Within optB88-vdW, Mg substituting for Sc in Sc2Ge2S5 (P-3m1) (1 in 8) (remark: doubtful: it includes the strain energy of another functional's geometry) is found to have a ΔE_sub of 2.61 eV.
A (100)-oriented surface of strontium dichloride (SrCl2) (Pnnm) (6.6 Å slab) was studied in DFT (r2SCAN), where its γ_surf equals 0.29 J m⁻².
NiPtSi2 (Pmn21) was studied in DFT-PBE, where its electronic density of states near the Fermi level (within about 0.4 eV) equals 0.298 states/eV per atom.
Si_{i}^{0} in GeSi7 (P-43m) (32-atom host supercell) was studied in DFT-PBEsol (remark: doubtful), where its M_tot per cell equals 0.111 μ_B and its largest atomic spin magnetic moment equals 0.011 μ_B.
Within PBE+D3(BJ), Sb_{W} (site 2 of 2) in HfW3S8 (P-6m2) (on 1 of 9 sublattice sites) is found to have an electronic density of states near the Fermi level (within about 0.4 eV) of 0.199 states/eV per atom.
Vanadium incorporated on the Ti sublattice in Al6TaTi (P4/mmm) (1-in-4 doping, with +1% equibiaxial strain parallel to (001)) was studied in DFT-PBE, where its ΔE_sub equals 0.56 eV.
A 2D sheet of indium(II) telluride (InTe) was studied in DFT-PBE, where its ionisation energy equals 5.06 eV.
Experimentally, AlGaO3 (alloy, R-3c) has a band gap of 6.45 eV (film, XPS energy-loss onset). A (11-20)-oriented surface of AlGaO3 (R3c) (4.9 Å slab) was studied in HSE06@PBE, where its calculated lowest direct bandgap equals 3.709 eV.
rock-salt HfN (Fm-3m) was studied in RPBE, where its electronic density of states near the Fermi level (within about 0.2 eV) equals 0.304 states/eV per atom and its avg. Fermi velocity vF equals 10.95 10⁵ m/s.
A (100)-oriented surface of MnNaP (P4/nmm) (9.3 Å slab) was studied in DFT-PBEsol, where its work function Φ equals 3.24 eV.
A (110)-oriented surface of Sn4Pt (Ccce) (11.2 Å slab) was studied in DFT-PBE (remark: doubtful: it includes the strain energy of another functional's geometry), where its γ_surf equals 0.62 J m⁻².
Within MEAM (force field), V_{Ag}^{0} (site 2 of 2) in 4H-metallic silver (36-site supercell, all Δμ = 0 relative to the elemental phases) is found to have a ΔEf of 0.95 eV.
A (11-20)-oriented surface of WZrC2 (P-6m2) (9.3 Å slab) was studied in DFT (LDA), where its electronic density of states near the Fermi level (within about 0.2 eV) equals 0.548 states/eV per atom.
A (010)-oriented surface of In2AlCu3O6 (C2/m) (4.7 Å slab) was studied in DFT (r2SCAN), where its calculated lowest direct bandgap equals 0.552 eV.
Within PET-OMat-S (machine-learned potential), the (100) surface of Co2C (Pnnm) (6.5 Å film) is found to have a γ_surf of 2.25 J m⁻².
AlAgSeS (I212121) was studied in MACE-MPA-0 (machine-learned potential), where its atomic volume equals 23.5 Å³ per atom.
The (111) surface of HfRh3 (Pm-3m) (4.5 Å film) was studied in optB86b-vdW (remark: doubtful: it includes the strain energy of another functional's geometry), where its γ_surf equals 2.47 J m⁻².
Within DFT-PBEsol, a (001)-oriented surface of manganous sulfide (MnS) (Fm-3m) (12.4 Å slab) (remark: not the ground state) is found to have an electronic density of states near the Fermi level (within about 0.2 eV) of 0.610 states/eV per atom, a spin polarisation near the Fermi level of -24.12 % and a largest atomic spin magnetic moment of 3.970 μ_B.
Sb_{Si} in TaTiSi2 (Immm) ((010) biaxial strain ε∥ = +1% (ordered-cell indexing), 1 of 16 sublattice sites) was studied in DFT-PBE, where its electronic density of states near the Fermi level (within about 0.4 eV) equals 0.525 states/eV per atom.
V_{F}^{0} (3-fold site) in CuNa2F4 (P21/c) (28-atom host supercell) was studied in DFT-PBEsol, where its largest atomic shift in the host crystal equals 0.489 Å.
Within HSEsol, Si3H (P-3m1) (remark: doubtful: the step to a band edge, which was taken from another method's bands, may not hold here) is found to have a calculated electronic band gap of 1.45 eV.
Within DFT-PBEsol, a (100)-oriented surface of Hf2GeSi3 (C2) (6.6 Å slab) is found to have an average nearest-neighbor distance of 2.630 Å, a z_max − z_min of the slab's atomic positions of 4.568 Å and a separation of the closest pair of atoms of 2.588 Å.
Within PET-OMat-S (machine-learned potential), Al5GaAs3P3 (Pmm2) is found to have a bulk modulus B of 73 GPa.
Experimentally, GaAs (F-43m) has an ionisation energy of 5.4 eV. Within DFT-PBEsol, a (10-10)-oriented surface of 2H-gallium monoarsenide (10.5 Å slab) is found to have an ionisation energy of 4.97 eV.
Measurements on Bi2Se3 (tetradymite-type layered, R-3m) find an optical gap of 0.52 eV (few layers, film, 6 layers, optical absorption). Within rSCAN, a sheet of rhombohedral Bi2Se3 (R-3m) (2 layers) is found to have a calculated lowest direct bandgap of 0.726 eV.
The (100) surface of WGeSi (I4mm) (6.6 Å film) was studied in WC, where its electronic density of states near the Fermi level (within about 0.2 eV) equals 0.760 states/eV per atom.
A neutral S vacancy (next to 2 Nb and 1 W) in a sheet of NbWS4 (36-atom cell) was studied in DFT (LDA) (remark: doubtful), where its work function Φ equals 6.06 eV.
Within DFT (r2SCAN), Cu_{i}^{0} in orthorhombic palladium diselenide (24-atom host supercell) is found to have an electronic density of states near the Fermi level (within about 0.4 eV) of 0.540 states/eV per atom.
The (10-10) surface of Li2HfF6 (P-31m) (4.3 Å film) was studied in HSE06@PBE, where its calculated electronic band gap equals 9.45 eV.
Cu_{Au} (next to 9 Au and 3 Sn) in ζ′-SnAu5 (20% Cu doping) was studied in DFT (r2SCAN), where its electronic density of states near the Fermi level (within about 0.4 eV) equals 0.258 states/eV per atom.
V_{Ti}^{0} (site 3 of 4) in Ti4TaHf3Si8 (Pm) (32-atom host supercell) was studied in DFT-PBEsol, where its electronic density of states near the Fermi level (within about 0.4 eV) equals 0.407 states/eV per atom.
Within DFT-PBEsol, a (010)-oriented surface of GeSiO4 (Cmmm) (15.3 Å slab) is found to have a calculated lowest direct bandgap of 2.350 eV.